First-principles data

We ran PET-OMat-S (machine-learned potential) on an atomically thin sheet of ordered Zr0.5Ti0.5Se2 (biaxial in-plane strain ε = -0.8%) (remark: without LO-TO splitting) and found that its top zone-centre optical mode is 281 cm^-1.
When Ga4Al3As7 (Cm) is calculated with DFT (LDA), the enthalpy of formation is -0.38 eV per atom.
We ran DFT-PBE on CsCl-type LiHg and found that its average volume per atom is 18.5 Å^3/atom. Experimentally, it has a volume of 17.76 Å³/atom (diffraction).
We ran DFT-r2SCAN on AuSn2Sb2 (Aea2) ((001) plane strained biaxially by +1%) (remark: doubtful: it relaxed to a cell whose proportions differ from the given one's by over 8%) and found that its average volume per atom is 27.6 Å^3/atom.